First-principles data

HSE06 run on Tl2HgSnTe4 (I-42m) finished: atomic volume = 33.8 A^3/atom [experiment: volume = 31.54 Å³/atom (175 K, diffraction)]
PET-OMAD-S (machine-learned potential) run on Ba2Sb3AsP2 (P1, No. 1) finished: atomic volume = 29.8 A^3/atom
PET-OMat-S (machine-learned potential) run on Sc2ZnN (Cmcm) finished: atomic volume = 15.3 A^3/atom
PBEsol run on Ag4TeSe5 (I4/m) finished: atomic volume = 20.9 A^3/atom
vdW-DF-cx run on AgS2 (Pa-3, No. 205) finished: atomic volume = 19.5 A^3/atom
PBEsol run on Ir3PdYb2 (R-3m, No. 166) (remark: doubtful: two programs disagree under PBEsol) finished: atomic volume = 17.5 A^3/atom
PBEsol run on NiCo3Ti2Si2Ge2 (C2, No. 5) finished: atomic volume = 13.0 A^3/atom
rigid-ion Morse (force field) run on TiZr2GeO8 (Cmmm, No. 65) finished: atomic volume = 11.3 A^3/atom
SevenNet-l3i5 (machine-learned potential) run on CrRuP2 (Pmc2_1, No. 26) finished: atomic volume = 12.9 A^3/atom
SevenNet-l3i5 (machine-learned potential) run on RhIr3P8 (P1, No. 1) finished: atomic volume = 15.4 A^3/atom
r2SCAN+D3(BJ) run on Ta4Se3S5 (Cm) finished: atomic volume = 20.8 A^3/atom
HSE06 run on Zn3Fe2V (P4/mmm, No. 123) finished: atomic volume = 13.5 A^3/atom
r²SCAN run on Pd4W (I4/m, No. 87) finished: atomic volume = 14.8 A^3/atom
HSE06 run on KMgCsTe2 (C2/m, No. 12) finished: atomic volume = 44.0 A^3/atom
PBEsol run on Rh2V3Ta3 (R32, No. 155) finished: atomic volume = 15.0 A^3/atom
HSE06 run on Mg5Se2S2Te (Cm, No. 8) finished: atomic volume = 20.3 A^3/atom